Calculated properties

Within DFT (PBEsol), the rhombohedral CrVTaC2(11-20) surface (space group R3m) (4.5 Å film) is found to have a work function of 3.9 eV.
the orthorhombic LiCNS(010) surface (space group Pnma) (7.3 Å film) was studied in DFT (PBEsol) (remark: doubtful: the cells may differ in a second way, such as a distortion that only some of them made, so their differences needn't come from the stated change), where its ionization energy equals 6.4 eV.
Within r2SCAN meta-GGA, the orthorhombic TlCNS(010) surface (space group Pbcm) (13.3 Å film) is found to have an ionization energy of 5.9 eV.
Within HSE06 hybrid DFT, Cl substituting for Se in ScAgSe2 (space group P-421m) (1 in 16) is found to have a calculated widest gap near the Fermi level of 1.075 eV, a calculated gap between filled and empty levels of 0.141 eV, a net spin moment of the cell of 0.999 μB and a largest spin moment on one atom of 0.277 μB.
Within r2SCAN+rVV10, Cu2CrS4 (space group I-42m) is found to have a formation energy of -0.5 eV per atom.
Within DFT (PBEsol), the cubic Zn2NiCo(110) surface (space group Fm-3m) (4.0 Å film) is found to have a magnetic moment of 0.3 μB per atom.
the trigonal Ta2CN(11-20) surface (space group P3m1) (9.7 Å film) was studied in PET-MAD-S 1.6 (machine-learned potential), where its surface energy equals 1.8 J/m².
the orthorhombic CsBr3(010) surface (space group Pnma) (6.5 Å film) was studied in r2SCAN meta-GGA, where its electron affinity equals 3.8 eV.
Within DFT (PBEsol), Ag4Zn3 (space group I4/mmm) is found to have a bulk modulus of 114 GPa.
Within DFT (PBEsol), hexagonal Co3Rh (space group P63/mmc) is found to have a density of states within about 0.4 eV of the Fermi level of 1.220 states/eV per atom, a spin polarisation near the Fermi level of -10.60 % and a largest spin moment on one atom of 1.706 μB.
The (100) surface of YPd2Si2 (space group I4/mmm) (6.1 Å film) was studied in MS-PBEl, where its calculated band gap equals 0.0 eV. In the lab, bulk YPd2Si2 (I4/mmm) shows a band gap of 0 eV (a metal, no gap).
trigonal Al2B2P3As (space group P3m1) was studied in HSE06 hybrid DFT, where its lattice constant a equals 3.533 Å, its lattice constant c equals 12.09 Å, its density equals 3.092 g/cm³, its mean distance to the nearest neighbour equals 2.123 Å and its shortest distance between two atoms equals 1.982 Å.
Within DFT (PBEsol), hexagonal Al3PdSc3Si2 (space group P-62m) is found to have a volume of 17 Å³ per atom.
Within DFT (PBEsol), monoclinic Bi5Ga2Ba5 (space group C2/m) is found to have a volume of 36 Å³ per atom.
Within r2SCAN meta-GGA, monoclinic FeNb3Ta2 (space group Cm) is found to have a Poisson's ratio (Hill average) of 0.380, a longitudinal speed of sound in a polycrystal of 4.555 km/s, a transverse speed of sound in a polycrystal of 2.004 km/s and an elastic Debye temperature of 262.2 K.
Within BEEF-vdW, V3Co5 (space group Cmmm) is found to have a density of states within about 0.4 eV of the Fermi level of 1.144 states/eV per atom, a spin polarisation near the Fermi level of 2.82 % and a largest spin moment on one atom of 0.295 μB.